DFT results

an AuCu(11-20) slab (P-6m2) (4.3 Å slab) was studied in r2SCAN (remark: doubtful), where its density of states within about 0.2 eV of the Fermi level equals 0.226 states/eV per atom.

V substituting for Ti in HfTiCl8 (P2) (1 in 4) was studied in PBE+D3(BJ), where its net spin moment of the cell equals 1 μB and its largest spin moment on one atom equals 0.856 μB.

Within r2SCAN+D3(BJ), ordered In0.5Ga0.5S0.5Se0.5 (P63mc) is found to have a mean electron effective mass of 0.16 m_e.

Ru3Ni (Cmc21) was studied in r2SCAN (remark: doubtful: it includes the strain energy of another functional's geometry), where its formation energy equals 0.1 eV/atom.

antiperovskite La3AlC was studied in PBE, where its volume equals 28 Å³/atom.

Within r2SCAN+D3(BJ)-ATM, an ordered Sc0.75In0.25N(110) slab (P4/mmm) (6.8 Å slab) is found to have an electron affinity of 2.4 eV.

Within SevenNet-0 (machine-learned potential), an AuSn2(111) slab (Fm-3m) (7.7 Å slab) is found to have a surface energy of 0.2 J/m2.

Within PET-OMat-S (machine-learned potential), the (010) surface of HfTa2NbC4 (C2/m) (6.3 Å film) is found to have a surface energy of 3.0 J/m2.

A neutral S-site vacancy (site 4 of 4) in Cd3S2Se (P3m1) (simulation box of 36 atoms) was studied in LDA, where its calculated widest gap near the Fermi level equals 0.748 eV and its calculated gap between filled and empty levels equals 0.748 eV.

Within HSE06@PBE, a HfSnS4(110) slab (Imma) (7.7 Å slab) is found to have a calculated band gap of 1.8 eV.

SiC (P3m1) was studied in TPSS, where its calculated widest gap near the Fermi level equals 1.709 eV and its calculated gap between filled and empty levels equals 1.709 eV. Experiment gives SiC (8-layer polytype, P63mc) a band gap of 2.8 eV (optical).

Within PBEsol, the (11-20) surface of Ga2PSb (P3m1) (8.1 Å film) is found to have an electron affinity of 4.0 eV.

a WMo2C3(11-20) slab (P-6m2) (8.6 Å slab) was studied in LDA, where its density of states within about 0.2 eV of the Fermi level equals 0.421 states/eV per atom.

Within r2SCAN+D3(BJ), N incorporated on the O sublattice (next to 1 Ta) in Ba2ScTaO6 (P4/mmm) (1 in every 24 substituted) is found to have a substitution energy of 5.7 eV.

Within PBE0, ordered Sn0.5Si0.5O2 (Cmmm) is found to have a calculated widest gap near the Fermi level of 4.902 eV and a calculated gap between filled and empty levels of 4.902 eV.

Within PBE+U, RuNbO4 (Cmmm) is found to have a density of states within about 0.4 eV of the Fermi level of 0.639 states/eV per atom, a spin polarisation near the Fermi level of -3.97 % and a largest spin moment on one atom of 0.067 μB.

Within PBEsol, a Zr2InC MAX phase(10-10) slab (P63/mmc) (5.8 Å slab) is found to have a surface energy of 2.2 J/m2.

A two-dimensional crystal of orthorhombic GeS (Pnma) (4 monolayers) was studied in rev-vdW-DF2, where its cleavage energy equals 0.5 J/m2.

The (111) surface of L12 Pd3Fe (Pm-3m) (8.8 Å film) was studied in PBEsol, where its surface energy equals 1.7 J/m2.

A neutral As vacancy in Ca2AuAs (Immm) (under -3% of biaxial strain in the (110) plane (on the ordered crystal's own axes), 32-atom cell, from the pure elements) was studied in PBE (remark: doubtful: it includes the strain energy of another functional's geometry), where its formation energy equals 2.3 eV.

Within PBE, the (100) surface of Zr2Ti2NbN5 (C2/m) (4.5 Å film) is found to have a mean distance to the nearest neighbour of 2.025 Å, a distance between the film's outermost nuclei of 3.368 Å and a shortest distance between two atoms of 1.973 Å.

Within PBEsol, Ca3LaSn2 (P-3m1) (remark: doubtful: it includes the strain energy of another functional's geometry) is found to have an energy of mixing from La2Sn and Ca2Sn in the P63/mmc structure of 29.46 meV/atom.

Within PET-OMat-S (machine-learned potential), P incorporated on the Se sublattice (6-fold site) in a sheet of Bi2Sb2As2Se2Te7 (1 in every 4 substituted) is found to have a substitution energy of 1.2 eV.

The (110) surface of LiLu2Pt (Fm-3m) (7.2 Å film) was studied in PET-OMAD-S (machine-learned potential), where its surface energy equals 1.2 J/m2.